Simulation summary

compound  symmetry  system  functional  calculated VBM–CBM gap [eV]  observed
cubic Al4SbP3  P-43m, no. 215  +2% uniaxial strain along [001]  DFT (PBEsol)  0.4  -
monoclinic W2MoGeSi5  Cm, no. 8  -  PW91  0.0  -
hexagonal InGaO3  P63/mmc, no. 194  -4.5% biaxial strain in the (11-20) plane, other dimensions held  HSE06@PBE  4.1  unstrained InGaO3 (β-Ga2O3 type, C2/m): band gap = 3.3 eV (approximate)
tetragonal Ba2ZrTiO6  P4/mmm, no. 123  -  WC  2.1  Ba2ZrTiO6 (alloy, Pm-3m): band gap = 3.3 eV (diffuse reflectance)
orthorhombic KScHf2O6  Amm2, no. 38  -  PBE0  5.9  -
monoclinic Pd4GeSi  C2/m, no. 12  -2.4% biaxial strain in the (001) plane  DFT (PBE)  0.0  -
Bi2Se  P-3m1  +1.2% uniaxial strain along [11-20]  PBE+D3  0.0  -
h-MgO  P63/mmc  -  DFT-LDA  3.5  MgO (NaCl type, Fm-3m): band gap = 8.0 eV
cubic perovskite PbSnO3  Pm-3m  -  revTPSS  1.5  PbSnO3 (Fd-3m): band gap = 2.8 eV (powder, UV-vis diffuse reflectance)
hexagonal V2STe2  P-6m2, no. 187  spins alternating (0001) planes  HSE06 hybrid DFT  0.0  -
zincblende AgCl  -  -  GW (G₀W₀@PBE)  2.8  AgCl (Fm-3m): band gap = 3.27 eV (indirect)
SnCl4  P2/c  +2.4% biaxial strain in the (001) plane  HSE06@PBE  3.8  -
hexagonal SnSiC2  P63mc, no. 186  -  HSE06@PBE  2.0  -
tetragonal Pb3ZrHf2O9  P4/mmm, no. 123  at 2.5 GPa  HSE06@PBE  3.5  -
Al6Ga2P7N  Cm  -  r2SCAN meta-GGA  0.9  -
NbTi2VSi4  Pmmm  -  revTPSS  0.0  -
monoclinic SnGe3Se4  Pm, no. 6  -  HSE06@PBE  1.1  -
rhombohedral Al2NP  R3m, no. 160  on the lattice of Ga2NP  DFT (PBE)  0.0  -
3C-GaP  -  +1.6% biaxial strain in the (001) plane  GW (G₀W₀@PBE)  1.8  unstrained GaP (zinc blende, F-43m): band gap = 2.26 eV (indirect)
InTe  -  2D sheet, +2% biaxial strain in its plane  PW91  1.0  -
tetragonal Cd2ZnS2Se  I-4m2, no. 119  -  PBE0@PBE  2.7  -
monoclinic As4SeS  Pc, no. 7  at 2 GPa  DFT-LDA  0.0  -
MgSnO2  P3m1  -  HSE06 hybrid DFT  0.0  -
trigonal MgZn3O4  P3m1, no. 156  +2% biaxial strain in the (0001) plane  HSE06@PBE  3.0  MgZn3O4 (alloy, P63mc): band gap = 3.83 eV (film, optical absorption)